Q: What does a learned potential, on a structure that the potential relaxed and DFT didn't give for Zr$_{2}$VMnGe$_{2}$ in P-4m2?
A: The volume by a learned potential, on a structure that it relaxed and DFT didn't is 16.64 Å³ per atom, the formation energy by a learned potential, on a structure that it relaxed and DFT didn't is -0.666 eV per atom and the energy above rivals by a learned potential, on a structure that it relaxed and DFT didn't is 26 meV per atom.

Task: estimate the hybrid DFT (HSE06) result for KBiO$_{3}$ (potassium bismuthate) in R-3.
Answer: computed band gap 2.70 eV
Experiment gives KBiO3 (phase not stated) a band gap of 2.04 eV.

Q: What does DFT (r2SCAN) give for Ti$_{4}$TaN$_{5}$ in I4/m?
A: The magnetic moment is 0.00 μB/atom.

Q: What does hybrid DFT (HSE06) give for K$_{2}$Sb$_{4}$O$_{11}$ in C2/m?
A: The computed band gap is 3.88 eV.

Task: estimate the the study of doping limits (r2SCAN+rVV10, against HSE06's band edges) result for 2H-tungsten ditelluride in P6$_{3}$/mmc.
Answer: p-type doping limit above the valence-band top -1.21 eV and n-type doping limit below the conduction-band bottom -0.69 eV

Q: What does OFR2 give for VMo$_{2}$Si$_{6}$ in C222?
A: The density is 5.83 g/cm³ and the states at Fermi level is 0.29 per eV per atom.

Task: estimate the hybrid DFT (HSE06) result for YOF (yttrium oxyfluoride) in Pnma.
Answer: computed least direct gap 7.12 eV and computed band gap with spin-orbit coupling 7.06 eV
Experiment gives YOF (R-3m) a band gap of 7.2 eV (powder).

Task: estimate the DFT (r2SCAN) result for Zr$_{5}$AgIn$_{2}$ in Cmmm.
Answer: formation energy -0.23 eV/atom

Task: estimate the r2SCAN+U result for Cu$_{5}$GaGe$_{5}$BO$_{18}$ in P1.
Answer: bulk modulus 70 GPa

Q: What does DFT-PBEsol give for MgNiIr in Cmcm?
A: The volume is 14.2 Å³/atom.

Q: What does an optimally tuned hybrid with spin-orbit coupling give for LiCa3AlAs2Se2 in P2/m?
A: The computed band gap is 2.04 eV.

Task: estimate the DFT-PBEsol result for TaW$_{2}$Ge in P4/nmm.
Answer: bulk modulus 231 GPa